DFT results

Co₃Pd (space group P6̄m2) | SevenNet-0 (machine-learned potential) | polycrystalline shear modulus in the Voigt-Reuss-Hill approximation 58.88 GPa | polycrystalline Young's modulus (Hill) 158.8 GPa | elastic tensor component C11 261.1 GPa | elastic tensor component C12 157.5 GPa | elastic tensor component C13 93.42 GPa | elastic tensor component C33 364.8 GPa
Fe₂Ni₃ (space group R3̄m), +0.75% (0001) biaxial strain | DFT-PBEsol | magnetization M 1.36 μB per atom; vs experiment: unstrained Fe0.4Ni0.6 (alloy, Fm-3m): saturation moment per atom = 1.45 μB
V2GaN (space group P63/mmc), +1% uniaxial strain along [0001] | DFT-PBEsol | volume 11.5 A^3/atom
rhombohedral GeTe, +1.5% (0001) biaxial strain | MACE-MPA-0 (machine-learned potential) | volume 28.9 A^3/atom; vs experiment: unstrained GeTe (Fm-3m): volume = 27.27 Å³/atom (diffraction)
CoH₂O₂ (space group P3̄m1), -1.5% (0001) biaxial strain | rev-vdW-DF2 | magnetization M 0.60 μB per atom
CuO₆Ti₂Y (space group Pmn2₁) | SevenNet-0 (machine-learned potential) | formation energy per atom -2.76 eV atom⁻¹
AlBGa₂N₄ (space group Pm), -2% (001) biaxial strain | DFT-PBEsol | maximum distance from N to its first-shell neighbors 1.919 Å | strain component in the direction normal to (001) 1.048 %
HfS₆SnZr (space group P3m1), +1% (0001) biaxial strain | HSE06@PBE | calculated band gap Eg 1.77 eV